First-principles data

LaTaO4 (Cmc21), N substituting for O (site 2 of 4), 1 in 16
functional: HSE06@PBE
calculated widest gap in the density of states around E$_{F}$: 2.179 eV
calculated energy separation between the highest filled and lowest empty states: 2.008 eV
net spin magnetization integrated over the cell: 1 μ_B
highest spin magnetic moment among all atomic sites: 0.246 μ_B

ordered Sc$_{2}$Se$_{0.5}$S$_{2.5}$, neutral sulfur vacancy defect (site 3 of 5) in a sheet, 30-site supercell
functional: HSE
remark: doubtful
ionization potential (IP): 5.13 eV

L12 TiPt$_{3}$ (111) (Pm$\bar{3}$m, No. 221), 9.0 Å thick film
functional: GGA-PBEsol
work function Φ: 5.36 eV
experimental value: work function = 5.02 eV (single crystal, (111) face, ultraviolet photoelectron spectroscopy)

monoclinic Hf$_{3}$S$_{2}$Se$_{2}$Te$_{2}$ (C2/m, No. 12), free-standing 2D crystal, 1L nanosheet
functional: rev-vdW-DF2
remark: doubtful
work function Φ: 5.03 eV

InGa3Se2S2 (Pm), sheet, 2 layers
functional: HSE06@PBE
ionization potential (IP): 6.11 eV

Ge4Bi3SbTe10 (Pm)
functional: PET-OMat-S (machine-learned potential)
ΔH$_{f}$: -0.11 eV atom⁻¹

rhombohedral TlSbPF (R3m, No. 160), lead on the antimony site, 1/7 substitution
functional: GGA-PBE
lattice parameter a: 3.923 angstrom
c-axis length: 22.25 angstrom
mean dopant–neighbour distance over the 3 closest atoms: 2.862 angstrom
lattice volume change on a per-atom basis: -4.330 %

tetragonal barium tungstate (001), 12.9 Å thick film
functional: HSE06@PBE
CBM depth below vacuum: 1.87 eV

tetragonal RuNiAl$_{2}$ intermetallic (P4/mmm, No. 123), (110) surface, 10.5 Å thick film
functional: GGA-PBE
remark: doubtful: it includes the strain energy of another functional's geometry
surface energy σ: 1.92 J/m²

CdI2-type tin diselenide, free-standing 2D crystal, 1L nanosheet
functional: HSE03
ionization potential (IP): 6.38 eV

monoclinic ZrTiV$_{2}$Co$_{4}$Si$_{4}$ (Pm, No. 6)
functional: r²SCAN
remark: doubtful: it includes the strain energy of another functional's geometry
ΔH$_{f}$: -0.64 eV atom⁻¹

monoclinic Sn$_{3}$Si$_{2}$GeO$_{12}$ (P2, No. 3)
functional: GGA-PBE
remark: doubtful
hole conductivity effective mass (directional harmonic mean): 5.203 m_0